Calculated properties

- VGaI3 (R3c, #161): r2SCAN+rVV10 average volume per atom 33.5 Å³ per atom
- Cd2Sb2AsI (C2/c, #15): r2SCAN+rVV10 average volume per atom 30.5 Å³ per atom
- Ti2TlRbO5 (P2_1/c, #14): HSE average volume per atom 16.5 Å³ per atom
- WNa5SbSe8 (P-4, #81): r2SCAN+rVV10 average volume per atom 26.9 Å³ per atom
- ZrHf2Sc2N5 (I4/mmm, #139): r²SCAN average volume per atom 11.6 Å³ per atom
- TaCrO4 (I4_1md, #109): PBE0 average volume per atom 10.8 Å³ per atom
- Sc3Sb5O12 (I-43m): r²SCAN average volume per atom 14.2 Å³ per atom
- AlNdCaO4 (Pnma, #62): r²SCAN average volume per atom 14.6 Å³ per atom
- Hf8Sc12RbCs3N24 (P-3m1, #164): r²SCAN average volume per atom 13.2 Å³ per atom
- Ti3Si2N6 (R-3m, #166): r²SCAN average volume per atom 10.1 Å³ per atom
- SnRhNb half-Heusler: r2SCANh average volume per atom 19.4 Å³ per atom; vs expt.: volume = 19.21 Å³/atom (diffraction)
- BiAsS3 (Pnma, #62): r2SCAN+rVV10 average volume per atom 24.8 Å³ per atom